Compound & Space group & System & observed & Method & Remark & Result \\
\hline
Al7NP6 & R3m & - & - & MACE-MPA-0 (machine-learned potential) & - & atomic volume 19.2 Å³ per atom \\
CoPdTi2 & Pm, #6 & - & - & MACE-MPA-0 (machine-learned potential) & doubtful & bulk modulus 142 GPa \\
CuAl6 & I4/mmm, #139 & (001) biaxial strain, ε = -0.75% & - & SevenNet-0 (machine-learned potential) & - & strain energy 0.611 meV atom⁻¹; average in-plane stress (σxx + σyy)/2 (tensile > 0) -0.842 GPa \\
TlGa2 & I4/mmm, #139 & - & - & OFR2 & - & average DOS within approximately ±0.2 eV of the Fermi level 0.439 states/eV per atom; average Fermi velocity 11.48 10⁵ m/s \\
PtGe4 & P3_121, #152 & - & - & WC & - & computed bandgap 0.00 eV \\
Ti4AlC2Te & P-6m2, #187 & - & - & PET-OMAD-S (machine-learned potential) & - & bulk modulus 134 GPa \\
KLiHgAs & R3m, #160 & - & - & MACE-MPA-0 (machine-learned potential) & - & atomic volume 28.8 Å³ per atom \\
Ru7Mo3 & P-6m2 & - & - & PET-OMat-S (machine-learned potential) & - & ΔHf 0.05 eV atom⁻¹ \\
TiNiCo2 & P4/mmm, #123 & - & - & r2SCAN & doubtful & net magnetic moment μ 0.45 μB per atom \\
V2Sn3Se10 & P-3m1 & at 8 GPa & - & M06-SX & - & net magnetic moment μ 0.14 μB per atom \\
ZnPb4SeTe4 & Imm2, #44 & - & - & vdW-DF2 & doubtful: it includes the strain energy of another functional's geometry & ΔHf -0.32 eV atom⁻¹ \\
Au3Cu & Pmmn & -0.8% biaxial strain in the (001) plane & unstrained Au3Cu (Pm-3m): volume = 15.58 Å³/atom (diffraction) & PBEsol & - & atomic volume 15.6 Å³ per atom \\
TiNb3C4 & Pmm2, #25 & - & - & r²SCAN+D3(BJ)-ATM & - & average DOS within approximately ±0.2 eV of the Fermi level 0.436 states/eV per atom \\
kesterite Cu2HgSnSe4 & - & - & - & optB86b-vdW & doubtful: it includes the strain energy of another functional's geometry & ΔHf -0.23 eV atom⁻¹ \\
Cd2Zn2STe3 & R3m, #160 & in the unit cell of Hg2Zn2STe3 & - & B1WC & - & computed bandgap 0.92 eV \\
CuGa4MnSe8 & R3m & - & - & HSE06 & - & net magnetic moment μ 0.28 μB per atom \\